Computed values

AuCuSn8 (space group C222), +4.5% shear strain between [100] and [001] / PET-OMat-S (machine-learned potential) / energy difference ΔE with respect to the unstrained lattice: 3.091 meV atom⁻¹ / shear component of the stress tensor: 0.877 GPa
RuNiAl2 (space group P4/mmm) / LAK / mean density of states in a window of roughly ±0.2 eV centred on EF: 0.331 states/eV per atom / average electron speed at the Fermi level: 5.502 10⁵ m/s
O6Si2Ti (space group C222) / GGA-PBE / mean atomic volume: 16.0 Å^3/atom
HfZrSi2O8 (space group I-4m2) / mBJ / calculated electronic band gap: 5.72 eV
HfMg2O6Zr (space group P4/mmm) / r²SCAN (remark: doubtful) / hole effective mass (harmonic mean over directions): 1.813 m0
Y3ScO6 (space group P3m1), on the lattice of La3ScO6 / r²SCAN / CBM effective mass: 1.28 m0
ZnF2 (zinc(II) fluoride) (space group Pbcn) / PET-OMat-S+D3(BJ) (machine-learned potential) / mean atomic volume: 11.8 Å^3/atom; vs measured: ZnF2 (P42/mnm): volume = 11.56 Å³/atom (293 K, diffraction)
MnNiP (space group P-62m), +1.6% biaxial strain in the (11-20) plane, other dimensions held / GGA-PBE / calculated electronic band gap: 0.00 eV
NbP2Ta (space group Imm2), +1.6% biaxial strain in the (001) plane / SevenNet-l3i5 (machine-learned potential) / mean atomic volume: 16.3 Å^3/atom
MoO6Re (space group P4/mmm), -1% biaxial strain in the (001) plane / DFT-LDA (remark: doubtful) / shortest Re–neighbor distance in the first coordination shell: 1.833 Å
NbAlB4 (space group Pmmm) / r2SCAN+rVV10 / mean density of states in a window of roughly ±0.2 eV centred on EF: 0.205 states/eV per atom
NbSe8V3 (space group C2/m) / DFT-LDA / net spin moment: 0.27 μ_B/atom
KRb3Ni2O4 (space group Amm2), +1.2% biaxial strain in the (001) plane / GGA-PBE / highest spin magnetic moment among all atomic sites: 1.181 Bohr magnetons / energy difference ΔE with respect to the unstrained lattice: 0.935 meV atom⁻¹ / mean in-plane normal stress in the tension-positive convention: 0.474 GPa
CoNiSi2 (space group P2_1) / GGA-PBE / calculated electronic band gap: 0.00 eV
BiCuNi3Sn2 (space group Cm) / GGA-PBE / formation energy per atom: 0.06 eV atom⁻¹
Au5Sn (space group R32), +1.6% biaxial strain in the (10-10) plane, other dimensions held / r²SCAN (remark: doubtful) / energy difference ΔE with respect to the unstrained lattice: 7.568 meV atom⁻¹
Al3MnNi4 (space group Im-3m) / SevenNet-0 (machine-learned potential) (remark: without LO-TO splitting) / highest phonon wavenumber at q = 0 (without LO–TO splitting): 303 cm⁻¹
AsGa5NP3 (space group Cm) / PET-OMat-S (machine-learned potential) (remark: without LO-TO splitting) / highest phonon wavenumber at q = 0 (without LO–TO splitting): 540 cm⁻¹
ScAlN2 (space group Pna21) / r²SCAN / volumetric mass density: 3.423 g/cm3 / avg. NN distance rNN: 1.933 Å / a: 5.757 Å / b: 6.757 Å / c-axis length: 4.986 Å / shortest distance between aluminum and a neighbouring atom: 1.876 Å
S3Se5Sn4 (space group Cm), +1.5% uniaxial strain along [001] / PBE+D3(BJ) / a: 13.05 Å / b: 7.542 Å / c-axis length: 6.039 Å / volumetric mass density: 5.398 g/cm3 / avg. NN distance rNN: 2.652 Å / shortest S–neighbor distance in the first coordination shell: 2.603 Å
TiSiC2 (space group R3m) / GGA-PBEsol / bulk modulus B: 190 GPa
NaAgCl2 (space group P4/mmm), +2.4% biaxial strain in the (110) plane / GW (G0W0 from PBE) / calculated direct band gap: 5.253 eV
Ba2NbO6Sn (space group P4/mmm), +1.6% biaxial strain in the (110) plane / PET-OMat-S (machine-learned potential) / mean atomic volume: 15.2 Å^3/atom
rock-salt hafnium(III) nitride, +3% biaxial strain in the (001) plane, other dimensions held / r²SCAN (remark: doubtful) / energy difference ΔE with respect to the unstrained lattice: 42.22 meV atom⁻¹
ilmenite-type cadmium metatitanate, +2% biaxial strain in the (0001) plane, other dimensions held / GGA-PBEsol / calculated direct band gap: 2.963 eV; vs measured: CdTiO3 (R-3): band gap = 4.0 eV (film, 151.04 nm, UV-Vis transmission)
HfVO4 (space group Cmmm), -0.8% uniaxial strain along [100] / GGA-PBEsol / mean density of states in a window of roughly ±0.2 eV centred on EF: 0.564 states/eV per atom / near-EF spin polarization: 99.99 % / highest spin magnetic moment among all atomic sites: 1.014 Bohr magnetons / energy difference ΔE with respect to the unstrained lattice: 0.718 meV atom⁻¹ / applied uniaxial stress (σ > 0 for tension): -2.696 GPa
FeGaO7Zn4 (space group P6_3/mmc) / r²SCAN / highest spin magnetic moment among all atomic sites: 4.170 Bohr magnetons
PbFe2TiO6 (space group R3), +1% biaxial strain in the (0001) plane, other dimensions held / SevenNet-l3i5 (machine-learned potential) / energy difference ΔE with respect to the unstrained lattice: 2.627 meV atom⁻¹ / mean in-plane normal stress in the tension-positive convention: 3.482 GPa
SrCo4BiO7 (space group Cmc21) / PBE+U / formation energy per atom: -1.63 eV atom⁻¹
Mg2Hg3Te5 (space group Imm2) / GGA-PBEsol / formation energy per atom: -0.40 eV atom⁻¹
NbP2 (niobium diphosphide) (space group C2/m) / GGA-PBEsol / a: 8.816 Å / b: 3.239 Å / c-axis length: 7.491 Å / volumetric mass density: 5.494 g/cm3 / avg. NN distance rNN: 2.448 Å / interaxial angle β in the conventional cell: 118.9 deg; vs measured: density = 5.392 g/cm³ (X-ray)
Br3I3Sc2 (space group P-6) / GGA-PBE / mean atomic volume: 47.9 Å^3/atom